Computed values

Sn3SiO8 [P2/m], at 10 GPa
functional: PET-MAD-S 1.6 (machine-learned potential)
mean atomic volume: 11 Å³ per atom

La2CH2 [I-4m2], at 8 GPa
functional: DFT-r2SCAN
mean atomic volume: 21 Å³ per atom

Nb4AsP3 [C2], +2.4% uniaxial strain along [010]
functional: DFT-PBE
mean atomic volume: 17 Å³ per atom

HfTi3Si4 [Pm]
functional: DFT-PBE
mean atomic volume: 16 Å³ per atom

Zr2GeSiO8 [Pmmm]
functional: DFT-PBEsol
mean atomic volume: 11 Å³ per atom

RhTe2 [Pnnm], -0.5% uniaxial strain along [010]
functional: PET-OMat-S (machine-learned potential)
mean atomic volume: 24 Å³ per atom
observed: unstrained RhTe2 (Pa-3): volume 22.27 Å³/atom (diffraction)

Al3B5N8 [C2], +1.5% biaxial strain in the (100) plane
functional: rev-vdW-DF2
mean atomic volume: 9 Å³ per atom

TiW5N6 [P-31m]
functional: DFT-r2SCAN
mean atomic volume: 10 Å³ per atom

rocksalt HfN
functional: rev-vdW-DF2
mean atomic volume: 11 Å³ per atom
observed: volume 11.53 Å³/atom (diffraction)

ScGaZnO4 [R3m]
functional: DFT-PBE
mean atomic volume: 12 Å³ per atom

HfTi3N4 [C2/m], +1.2% biaxial strain in the (100) plane
functional: GFN1-xTB (tight binding)
mean atomic volume: 10 Å³ per atom

LiIrIn2 [Fm-3m]
functional: DFT-PBE
mean atomic volume: 17 Å³ per atom
observed: volume 16.88 Å³/atom (diffraction)

SiC [P3m1], at 1 GPa
functional: rev-vdW-DF2
mean atomic volume: 11 Å³ per atom
observed: SiC (27-layer polytype, R3m) at ambient pressure: volume 10.34 Å³/atom (diffraction)

wurtzite CdSe [P63mc]
functional: PBE+D3
mean atomic volume: 29 Å³ per atom
observed: volume 28.05 Å³/atom (diffraction)

ZrTiS4 [Cmmm]
functional: DFT-PBE
mean atomic volume: 22 Å³ per atom

Eu3GaO [Pm-3m], +3% uniaxial strain along [111]
functional: DFT-PBE
mean atomic volume: 25 Å³ per atom